DFT results

| Formula | Symmetry | Case | Theory | Atomic volume [Å³/atom] | experimental value |
|---|---|---|---|---|---|
| orthorhombic PbCl2 | - | +0.8% uniaxial deformation along [100] | SevenNet-l3i5 (machine-learned potential) | 28.3 | unstrained PbCl2 (Pnma): volume 25.91 Å³/atom (diffraction) |
| HfZrNb2N4 (hafnium zirconium niobium nitride) | P2/m | -0.8% (001) biaxial strain | GGA-PBEsol | 10.9 | - |